DFT results

| Formula | Symmetry | System | Method | Remark | Ionization potential [eV] | experiment |
|---|---|---|---|---|---|---|
| In2SbI | No. 186 | free-standing 2D crystal, 1 layer thick | DFT-LDA | doubtful | 4.9 | - |
| indium aluminum arsenide (InAlAs2) | No. 156 | (11-20) surface, film thickness 10.4 Å | HSEsol | - | 5.6 | - |
| rutile SnO2 | P42/mnm | (100) surface, 9.5 Å film | PW91 | - | 8.1 | SnO2 (rutile, P42/mnm): ionisation energy 8.5 eV |
| (010) SnGeN2 surface | No. 46 | film thickness 11.5 Å | SCAN | - | 4.6 | - |
| indium gallium aluminum antimonide (InGaAlSb3) | No. 44 | (100) surface, film thickness 4.4 Å | PBE+D3 | - | 4.7 | - |
| CsBaI3 | Pnma | (010) surface, 10.5 Å film | r2SCAN meta-GGA | - | 6.1 | - |
| (010) Ge5C3 surface | No. 8 | film thickness 5.0 Å | rev-vdW-DF2 | - | 4.9 | - |
| BiSbTe3 | No. 10 | free-standing 2D crystal, 2-layer | HSE06@PBE | - | 5.1 | - |
| calcium zinc antimonide (CaZn2Sb2) | No. 164 | (10-11) surface, film thickness 10.4 Å | DFT (PBE) | - | 4.0 | - |
| 2H-WTe2 | No. 194 | free-standing 2D crystal, 2-layer | r2SCAN+rVV10 | - | 4.8 | - |
| TiO2(B) | C2/m | (100) surface, 17.3 Å film | r2SCAN meta-GGA | - | 7.8 | TiO2 (anatase, I41/amd): ionisation energy 7.3 eV (valence band maximum relative to vacuum) |
| AlIn2Se2S | - | free-standing 2D crystal | DFT (PBE) | doubtful | 5.9 | - |